Calculated properties

Calculations on U$_{4}$Ir$_{4}$TlIn (P4/m) with r2SCAN (remark: doubtful) yield a volume of 21.3 Å³/atom.
With HSE06, we obtain for ErCoC (P4$_{2}$/mmc) (+1.6% uniaxial strain along [100], other dimensions held) a magnetic moment of 1.58 μB/atom.
With HSE06, we obtain for NbPt2Al (Fm-3m) (on the lattice of NbRu2Al) a density of states within about 0.2 eV of the Fermi level of 0.478 states/eV per atom and a mean Fermi velocity of 6.373 10⁵ m/s.
With HSE06, we obtain for Ca$_{3}$SiO (Imma) (-0.5% uniaxial strain along [010]) a lattice constant a of 6.658 Å, a lattice constant b of 9.366 Å, a lattice constant c of 6.685 Å, a density of 2.618 g/cm³, a mean distance to the nearest neighbour of 2.507 Å and a shortest distance from Si to its first shell of neighbours of 3.093 Å. Experimentally, Ca3SiO (Imma) has a = 6.668, b = 9.43, c = 6.668 Å (single crystal, 295 K, single-crystal XRD, on the paper's own axes).
Calculations on Pd$_{2}$Pb (P6$_{3}$/mmc) with WC (remark: doubtful: the average over energy may be far from the value at the Fermi level itself, and can even change the other way) yield a density of states within about 0.2 eV of the Fermi level of 0.520 states/eV per atom.
Calculations on InGa$_{7}$Se$_{7}$S (P3m1) with PBEsol+D3 yield a hole mass (harmonic mean over directions) of 0.255 m_e.
With HSE06, we obtain for TiPt2Al (Fm-3m) a calculated band gap of 0.00 eV.
Calculations on TaPt$_{4}$S$_{6}$Se$_{4}$ (P3m1) with vdW-DF-cx (remark: doubtful: it includes the strain energy of another functional's geometry) yield a formation energy of -0.55 eV/atom.
With BLYP, we obtain for WCo$_{3}$Si$_{4}$ (R3) a density of states within about 0.2 eV of the Fermi level of 0.756 states/eV per atom.
With MS0, we obtain for RaSr$_{2}$Hg$_{6}$As$_{6}$ (P$\bar{3}$1m) a formation energy of -0.50 eV/atom.
Calculations on MgTiAg$_{4}$ (Cmmm) (+1.5% uniaxial strain along [100]) with r²SCAN+SOC yield a density of states within about 0.2 eV of the Fermi level of 0.454 states/eV per atom.
With HSE06, we obtain for Ca2PdAu3In2 (P3m1) (at 2 GPa) a density of states within about 0.2 eV of the Fermi level of 0.375 states/eV per atom.
Calculations on bismuth sulfide (Bi$_{2}$S$_{3}$) (P2$_{1}$/c) with HSE06+D3(BJ) yield a calculated band gap of 1.17 eV. In experiments on Bi2S3 (Pnma), the band gap is 1.3 eV (298 K).
With LDA, we obtain for TaPt$_{2}$Pd (Pmmn) (+1.6% biaxial strain in the (001) plane) a density of states within about 0.2 eV of the Fermi level of 0.469 states/eV per atom.
With TASK, we obtain for BiY$_{2}$FeO$_{6}$ (R3) (remark: not the ground state) a magnetic moment of 0.50 μB/atom.
Calculations on AlPSe (P2$_{1}$/m) with rev-vdW-DF2 yield a lowest optical phonon at the zone centre (negative if imaginary) of 87.64 cm⁻¹.
Calculations on Pt2PdFe3 (P3m1) with WC (remark: doubtful: it includes the strain energy of another functional's geometry) yield a formation energy of -0.03 eV/atom.
With r2SCAN, we obtain for MnFePd$_{2}$ (I4/mmm) (remark: not the ground state) a density of 9.262 g/cm³, a mean distance to the nearest neighbour of 2.685 Å, a lattice constant a of 4.067 Å, a lattice constant c of 7.017 Å and a mean distance from the Mn site to its 12 nearest neighbours of 2.749 Å.
Calculations on Ta$_{4}$VFe (C2/m) with HSE06 yield a calculated band gap of 0.00 eV.
Calculations on Sc$_{6}$TeO$_{4}$ (C2/m) with HSE06 yield a formation energy of -2.18 eV/atom.
With HSE12s, we obtain for Sc$_{4}$InSeS$_{2}$ (P2/m) a volume of 19.9 Å³/atom.
Calculations on Ti$_{3}$V$_{2}$C$_{3}$N$_{2}$ (I4/mmm) with r2SCAN yield a formation energy of -1.22 eV/atom.
Calculations on zinc metasilicate (ZnSiO$_{3}$) (Amm2) with HSE06 (remark: doubtful) yield a hole mass (harmonic mean over directions) of 1.787 m_e.
With r2SCAN, we obtain for AlYCu$_{2}$ (Fm$\bar{3}$m) a bulk modulus of 101 GPa.